DFT results

* triclinic As4Cd8Cs4KRb3Sb4 [P1, #1]: DFT-PBEsol mean atomic volume 32.0 Å^3/atom
* tetragonal Al4GaInY2 [P4/mmm, #123]: HSEsol mean atomic volume 19.5 Å^3/atom
* tetragonal Ag3Pt [I4/mmm, #139]: EAM (force field) mean atomic volume 15.8 Å^3/atom
* SrZnGe [P-6m2]: optPBE-vdW mean atomic volume 25.4 Å^3/atom
* tetragonal BaLa2Mg3 [P4/mmm, #123]: DFT-r2SCAN mean atomic volume 34.7 Å^3/atom
* rhombohedral Br2Sr2Te [R-3m, #166]: r²SCAN+D3(BJ) mean atomic volume 37.0 Å^3/atom
* tetragonal ClI5Rb2W [I4mm, #107]: DFT-r2SCAN mean atomic volume 39.6 Å^3/atom
* TaV2Mn3 [P4/mmm]: MACE-MPA-0 (machine-learned potential) mean atomic volume 12.8 Å^3/atom
* tetragonal Ca6O2SiSn [P4/mmm, #123]: rMS-RPBEl mean atomic volume 22.6 Å^3/atom
* rhombohedral Fe2LaSi [R-3m, #166]: PET-OMat-S (machine-learned potential) mean atomic volume 18.5 Å^3/atom
* CsRbPdSe2 [C2/m]: SevenNet-l3i5+D3(BJ) (machine-learned potential) mean atomic volume 30.7 Å^3/atom
* Cu2CdSiSSe3 [Cm]: PET-OMAD-S (machine-learned potential) mean atomic volume 21.0 Å^3/atom
* monoclinic AgCu3Pt6Ti2 [Cm, #8]: DFT-HSE06 mean atomic volume 14.4 Å^3/atom
* Rh2CuAl3 [P2/m]: PET-OMat-S (machine-learned potential) mean atomic volume 13.5 Å^3/atom
* IrPtNi2Al4 [C2/m]: PET-OMat-S (machine-learned potential) mean atomic volume 13.3 Å^3/atom
* chalcopyrite AgInS2 [I-42d, #122]: M06-SX mean atomic volume 24.6 Å^3/atom [measured: volume 24.16 Å³/atom (diffraction)]
* CsRbSn4Br10 [I422]: DFT-PBEsol mean atomic volume 32.2 Å^3/atom
* Ba3In2O5Te [P4/mmm]: DFT-HSE06 mean atomic volume 19.7 Å^3/atom
* monoclinic InZnZr4 [C2/m, #12]: DFT-r2SCAN mean atomic volume 21.4 Å^3/atom
* rhombohedral AuCa2ClO2 [R-3m, #166]: DFT-r2SCAN mean atomic volume 18.9 Å^3/atom
* hexagonal LaMgPd [P-62m, #189]: PET-MAD-S 1.6 (machine-learned potential) mean atomic volume 24.0 Å^3/atom
* triclinic AlAuBr3Cl [P1, #1]: HSE06+D3 mean atomic volume 33.9 Å^3/atom
* orthorhombic HfIr2W2Zr [Imm2, #44]: DFT-HSE06 mean atomic volume 17.3 Å^3/atom
* HfZr5N5 [C2/m]: PET-OMat-S (machine-learned potential) mean atomic volume 13.2 Å^3/atom